Calculated properties

formula, symmetry, case, theory, V/N [Å³/atom], experimental value
IrNiMg, Imma, -, GGA-PBEsol, 14.3, -
PuBN2, R-3c, -, r²SCAN, 11.9, -
Hf3Zr2Hg2C2N2, R-3m, -, GGA-PBEsol, 14.6, -
Ti3Si2N6, R-3m, spin polarisation off, r²SCAN, 10.1, -
MoReOsC, P3m1, -, r²SCAN, 12.4, -
SrGe2, P63mc, -, r2SCAN+rVV10, 25.7, SrGe2 (P-3m1): volume 25.11 Å³/atom (diffraction)
TcSn4Hg3Ag8Te8Se8, C2, -, r2SCAN+rVV10, 30.1, -
RhBaSb, P213, -, r²SCAN, 29.2, -
Na2CaO4, I-42d, -, HSE, 13.6, -
Th5N4H8, P-1, -, r²SCAN, 13.4, -
RbLi4Ti16Ga14Al4, P4/mmm, -, r2SCAN+rVV10, 17.0, -
Tl2Ba5Mn5S12O48, P2, -, r2SCAN+U, 14.4, -
AuSbTe, P3m1, -, r²SCAN, 25.7, -
Ca5Ge2Se2S5, P21/m, -, r²SCAN, 23.1, -
ordered Mg0.5Cd0.5SiAs2, I-4, -, HSE, 23.7, -
PtPdSi2, P21/m, -, r²SCAN, 14.9, -
AlTc7Nb6, R-3, -, r²SCAN, 15.7, -
LiGdCu8Mg2Si4Te4Se12, Pm, -, r²SCAN, 23.2, -
Ca2Pd2Sn, P4/mbm, no spin, r²SCAN, 22.4, -
VTiO4, Cmmm, -, r²SCAN, 10.1, -
BiPd2Te2, P63/mmc, -, r²SCAN, 24.6, -
Hf3La4O12, P-1, -, HSE, 14.8, -
La2OCl4, P21/m, -, r²SCAN, 23.6, -
Hf5C4N, R-3m, -, r²SCAN, 12.3, -